First-principles data

We ran LDA on Ba2Cu2CoO2S2 in I4/mmm (at 6 GPa) and found that its DOS near EF (about ±0.2 eV) is 0.399 states/eV per atom, its DOS spin polarization near EF is -50.65 % and its maximum spin magnetic moment on a single atom is 1.456 μ_B. Experiment gives Ba2Cu2CoO2S2 (I4/mmm) at ambient pressure an ordered moment of 4.5 μB (for Co, 5 K, powder neutron diffraction).

We ran PBEsol on SrAu5Zn in I-4m2 (remark: doubtful) and found that its DOS near EF (about ±0.2 eV) is 0.400 states/eV per atom.